NiCu (space group P4/nmm), (110) surface, 7.0 Å film; PBEsol; N(E) within ~0.2 eV of EF 1.128 states/eV per atom; spin polarization near EF -64.50 %; highest spin magnetic moment among all atomic sites 0.539 μB
ZrTiHf2C2N2 (space group P4/mmm), neutral vacancy on the titanium sublattice, 32-atom cell, μi = μi(pure element); r2SCAN; E_form 4.1 eV
Zr4C3N (space group R-3m), substitutional boron on the carbon site (site 2 of 2), 1/12 substitution; PBEsol; N(E) within ~0.4 eV of EF 0.181 states/eV per atom
defect chalcopyrite CdAl2Se4 (space group I-4); PBEsol; largest normal-mode wavenumber at the simulation cell's Brillouin-zone center 370.7 cm^-1
ordered Sb2Se1.5Te1.5 (space group C2/m), (010) face, t_film = 8.3 Å; PBEsol; ionization potential 4.9 eV
Rb2Pb2Sn2O7 (space group P-3); PBEsol; enthalpy of formation -1.5 eV atom⁻¹
Sc3NTe3 (space group P-62m), C substituting for N, 1 in 4; PBE (remark: doubtful: it includes the strain energy of another functional's geometry); substitution energy E_sub 3.4 eV
TiSn2Se6 (space group R-3); rev-vdW-DF2; N(E) within ~0.2 eV of EF 0.455 states/eV per atom
TiVI6 (space group P-31m), neutral hydrogen at an interstitial site, 24-atom cell, μi = μi(pure element); PBE+D3(BJ); E_form 0.9 eV
Zr2ScRu3P3 (space group Amm2); MACE-MPA-0 (machine-learned potential); enthalpy of formation -1.1 eV atom⁻¹
BaSrBi (space group Imm2), (010) face, t_film = 5.3 Å; PET-MAD-S 1.6 (machine-learned potential); surface energy per unit area 0.4 J m⁻²
TaMoCN (space group P-6m2); PBEsol; N(E) within ~0.2 eV of EF 0.481 states/eV per atom; mean magnitude of the group velocity on the Fermi surface 4.980 10⁵ m/s
zinc-blende SnC (space group F-43m); HSE06; calculated bandgap energy 1.6 eV
SnSi5C4Ge2 (space group P1), neutral Sn-on-Si antisite (site 1 of 5), 24-atom cell; LDA; N(E) within ~0.4 eV of EF 0.169 states/eV per atom
willemite-II silicon nitride (space group I-43d), substitutional boron on the silicon site, 1/12 substitution; WC (remark: doubtful: it includes the strain energy of another functional's geometry); substitution energy E_sub 2.4 eV
RbTl2Bi (space group I4/mmm), ε_biaxial = -0.8%, strain plane (001); PBEsol; N(E) within ~0.4 eV of EF 0.230 states/eV per atom
indium monotelluride (InTe) (space group P63/mmc); r2SCAN+D3(BJ); unit-cell parameter a 4.314 angstrom; cell length c 17.92 angstrom; ρ_calc 5.574 g/cm3; mean nearest-neighbour distance 2.813 angstrom; mean interlayer d-spacing 8.961 angstrom [observed: InTe (tetragonal, I4/mcm): density 6.29 g/cm³]
L12 TiPt3 (space group Pm-3m), (111) surface, 13.5 Å film; rev-vdW-DF2; N(E) within ~0.2 eV of EF 0.415 states/eV per atom
CsCl-type rhodium aluminide; PBE; enthalpy of formation -1.1 eV atom⁻¹ [observed: formation enthalpy -212.7 kJ/mol, or -1.102 eV/atom (powder, direct synthesis calorimetry)]
TiTaAl2 (space group Pmmm), Hf substituting for Ta, 1 in 8; PET-MAD-S 1.6 (machine-learned potential); substitution energy E_sub -0.2 eV
HfTiCl8 (space group P2), V substituting for Ti, 1 in 4; PET-OMat-S+D3(BJ) (machine-learned potential); substitution energy E_sub 2.4 eV
CoCu (space group P63/mmc); MEAM (force field); lowest optical phonon frequency at Γ (imaginary shown as negative) 87.45 cm^-1
ordered Hf0.25Zr0.75O2 (space group Amm2), neutral vacancy on the oxygen sublattice (site 4 of 6), 24-atom cell, μi = μi(pure element); r2SCAN; E_form 6.4 eV
ordered Sn0.25Si0.75O2 (space group Cmmm), neutral vacancy on the oxygen sublattice (next to 3 Si), 24-atom cell, μi = μi(pure element); PBE (remark: doubtful: it includes the strain energy of another functional's geometry); E_form 5.9 eV
CoAl4 (space group R-3m); PBE; calculated bandgap energy 0.0 eV
RuNi (space group P4/mmm), (110) face, t_film = 12.8 Å; PW91 (remark: doubtful: it includes the strain energy of another functional's geometry); surface energy per unit area 2.5 J m⁻²
Zr2CO (space group R-3m), (10-10) face, t_film = 4.7 Å; PBE; surface energy per unit area 2.3 J m⁻²
ordered Zr0.5Ti0.5As (space group P-6m2), substitutional tin on the arsenic site (next to 6 Zr), 1/16 substitution; PBEsol; N(E) within ~0.4 eV of EF 0.443 states/eV per atom
ordered AlSe0.5S0.5, substitutional iodine on the selenium site in a sheet, 1/9 substitution; PBEsol; substitution energy E_sub 1.5 eV
WTiRu2O8 (space group Cmm2), F substituting for O (site 1 of 4), 3.12% F; PBE; unit-cell parameter a 6.698 angstrom; lattice parameter b 6.817 angstrom; cell length c 5.757 angstrom; average nearest-neighbor distance at the 3-coordinate dopant site 2.175 angstrom; ΔV/V (per-atom volumes) 0.706 %
RbLiO (space group P63/mmc), (11-20) face, t_film = 3.4 Å; HSE06@PBE; ionization potential 2.9 eV
silicon (Si), neutral single vacancy, periodic cell with 32 atoms; PBEsol (remark: doubtful: the moment doesn't fit the electron count, so bands are partly filled on this k-mesh); total magnetic moment per cell 0.664 μB; highest spin magnetic moment among all atomic sites 0.038 μB